| Compound | Symmetry | Case | Theory | Result | lab value |
|---|---|---|---|---|---|
| 1T-ZrSe2 | P-3m1 | (0001) surface | r2SCAN+rVV10 | IP 5.96 eV | ZrSe2 (P-3m1): ionisation energy = 6.12 eV (single crystal, (001) face, photoemission) |
| Li2BaPbO4 | I-42m | - | PBE0 | calculated Eg^dir 3.95 eV; crystal density 6.07 g/cm³; E_compound − E_competing phases 41 meV/atom | - |
| huntite-type CeFe3(BO3)4 | - | - | r2SCAN+U | average volume per atom 10.2 Å³ per atom | - |
| TaPd3 | Pm-3m | - | r²SCAN | signed spin polarisation of the current (majority +, minority −) 45 %; min. plasma freq. over all directions 4.14 eV; ħω_p (largest principal component) 4.14 eV; resistivity–mean free path product 9.3 10⁻¹⁶ Ω m²; ρλ along the best axis 9.3 10⁻¹⁶ Ω m²; resistivity–mean free path product along the least favorable axis 9.3 10⁻¹⁶ Ω m² | - |